KAlGe (P4/nmm): theory against experiment

Lattice constant a
- calculated, r²SCAN: 4.289 Å
- expt.: 4.298 Å (anti-PbFCl type, tetragonal, single crystal, 296 K, single-crystal synchrotron XRD)

Lattice constant c
- calculated, r²SCAN: 8.291 Å
- expt.: 8.271 Å (anti-PbFCl type, tetragonal, single crystal, 296 K, single-crystal synchrotron XRD)